{"compound": "antifluorite dipotassium telluride", "system": "at 2 GPa", "method": "PET-OMAD-S (machine-learned potential)", "V/N [Å³ per atom]": 39.4, "experiment": "K2Te (Fm-3m) at ambient pressure: volume 45.15 Å³/atom (diffraction)"}
{"compound": "PdPtTe₂", "space_group": "R3m", "method": "GGA-PBEsol", "calculated band gap [eV]": 0.00}
{"compound": "Br₄FeK", "space_group": "P4/mmm", "method": "r²SCAN", "theoretical density [g cm⁻³]": 3.250, "mean NN distance [Å]": 2.748, "a-axis length [Å]": 5.046, "lattice parameter c [Å]": 8.319, "average K-site bond length (8 nearest neighbors) [Å]": 3.934}
{"compound": "Co₂NiSi₆", "space_group": "P3̄m1", "system": "-1% biaxial strain in the (0001) plane", "method": "PET-OMat-S (machine-learned potential)", "ΔE vs. the undeformed cell [meV per atom]": 2.190, "mean in-plane normal stress in the tension-positive convention [GPa]": -2.726}
{"compound": "Fe5Co2Ni3", "space_group": "P2/m", "system": "+2% uniaxial strain along [010]", "method": "GGA-PBE", "near-Fermi-level density of states (DOS, window half-width ≈ 0.2 eV) [states/eV per atom]": 0.943, "spin polarisation of the electronic states near the Fermi level [%]": -50.20, "largest single-site spin moment (m_max) [Bohr magnetons]": 2.597}
{"compound": "Se₆Sn₂Ti", "space_group": "P3̄m1", "method": "optB88-vdW", "V/N [Å³ per atom]": 26.0}
{"compound": "Ba₂O₉PbTi₃", "space_group": "P3̄m1", "method": "HSE", "calculated Eg^dir [eV]": 3.448}
{"compound": "Mg6TeSO12", "space_group": "R-3", "method": "PBE0@PBE", "calculated Eg^dir [eV]": 5.863}